DFT results

chalcopyrite ZnSnAs2 (I-42d) was studied in HSE, where its atomic volume equals 25.5 Å³/atom. Experimentally, it has a volume of 25.04 Å³/atom (diffraction).
Ca2AuAg intermetallic (P4/mmm) was studied in r²SCAN, where its atomic volume equals 24.1 Å³/atom.
Cu2HgIn2Se4S (Cm) was studied in r²SCAN, where its atomic volume equals 24.8 Å³/atom.
Y2Pt2Ag intermetallic (Immm) was studied in HSE, where its atomic volume equals 21.3 Å³/atom.
Within DFT-LDA, Na2InYIBr5 (P1) is found to have an atomic volume of 31.6 Å³/atom.
AlN (P42/mnm) (at 6 GPa) was studied in OFR2, where its atomic volume equals 10.6 Å³/atom. Experimentally, AlN (P63mc) at ambient pressure has a volume of 10.43 Å³/atom (diffraction).
Within PET-OMat-S (machine-learned potential), CMo2 (P-3m1) is found to have an atomic volume of 12.6 Å³/atom.
Within GGA-PBEsol, the lanthanum indium oxide LaInO3 (P6_3/mmc) (under uniaxial strain of -2% in the [11-20] direction) is found to have an atomic volume of 15.4 Å³/atom. Experimentally, unstrained LaInO3 (Pnma) has a volume of 13.97 Å³/atom (295 K, diffraction).
the strontium iridium palladium nitride Sr2IrPdN2 (Pmmm) was studied in r²SCAN, where its atomic volume equals 18.6 Å³/atom.
Within HSE, Cs2FBr (R-3m) is found to have an atomic volume of 37.2 Å³/atom.
Ta3NbAu intermetallic (Cm) was studied in MACE-MPA-0 (machine-learned potential), where its atomic volume equals 18.0 Å³/atom.
the hafnium sulfide Hf2S (P6_3/mmc) (+0.75% equibiaxial strain in (0001)) was studied in r²SCAN, where its atomic volume equals 19.6 Å³/atom.
Within HSE, rock salt InAs is found to have an atomic volume of 22.8 Å³/atom. Experimentally, InAs (F-43m) has a volume of 27.79 Å³/atom (diffraction).
Li3N (Pm-3m) was studied in WC, where its atomic volume equals 14.7 Å³/atom. In experiments on Li3N (P6/mmm), the volume is 11.36 Å³/atom (diffraction).
Within r²SCAN+rVV10, V5Cr intermetallic (P4/mmm) is found to have an atomic volume of 12.8 Å³/atom.
Within HSE, Au6Pd intermetallic (P4/mmm) is found to have an atomic volume of 18.6 Å³/atom.